| Compound | Symmetry | Case | Functional | Remark | Calculated band-gap energy [eV] | measured |
|---|---|---|---|---|---|---|
| Mg4O7Te | No. 216 | - | HSE06 | - | 2.6 | - |
| N8Nb7O24Sr16Ta | No. 38 | - | G0W0 with spin-orbit coupling | - | 1.8 | - |
| Dy4Se7 | Pban | - | r²SCAN | 4f levels left out | 0.0 | - |
| BeCd3S4 | No. 215 | start: r²SCAN | GW (G₀W₀@r2SCAN) | - | 3.1 | - |
| Ca2Au9Zn3 | C2/c | - | r²SCAN | - | 0.0 | - |
| Ag7Cd4Ge4PbS16 | No. 1 | - | r2SCANh | - | 0.6 | - |
| Al4CO4 | Cmc21 | - | HSE06 | - | 5.2 | - |
| Be2F8K2Pb | No. 166 | - | HSE06 | - | 7.1 | - |
| AlCu2GaSe4 | No. 17 | - | HSE06 | - | 1.8 | CuAl0.5Ga0.5Se2 (alloy): band gap = 2.21 eV (single crystal, 10 K, from A exciton series, wavelength-modulated reflectivity) |
| Nd3HoZr4O14 | R-3m | - | r²SCAN | 4f levels left out | 3.9 | - |
| Ag2BaO2 | No. 141 | - | r2SCANh | - | 2.9 | - |
| B8F32Ga7Ni | No. 1 | - | HSE06 | - | 2.7 | - |
| GaIn7Se16Te4 | No. 82 | - | G0W0 with spin-orbit coupling | - | 2.3 | - |
| BrCa2N | No. 166 | - | r²SCAN | - | 2.8 | - |
| Ag24F8OS7 | No. 146 | - | evGW0 | - | 1.2 | - |
| CdS5Zn4 | No. 160 | - | DD-r2SCANH with spin-orbit coupling | - | 3.2 | CdS5Zn4 (alloy, F-43m): band gap = 3.25 eV (film, 190 nm, optical absorption) |
| Cd2CuGaS4 | No. 8 | - | HSE06 | - | 1.1 | - |
| BaSnO2 | C2/c | - | DD-r2SCANH with spin-orbit coupling | - | 3.4 | - |
| K2O8RbScV2 | No. 164 | - | HSE06 | - | 4.7 | - |
| Ba3O8V2 | No. 166 | - | HSE06 with spin-orbit coupling | - | 5.4 | optical gap = 4.0 eV (rhombohedral, fundamental absorption boundary, optical absorption) |
| Ca2Pt6Ge | C2/m | - | r²SCAN | - | 0.0 | - |
| Cu16Lu15O48W | No. 8 | - | r2SCAN+U | - | 0.1 | - |
| GeTe4Y2 | No. 227 | - | HSE06 | - | 1.1 | - |
| Li2PtO2 | Immm | - | r²SCAN | - | 2.1 | - |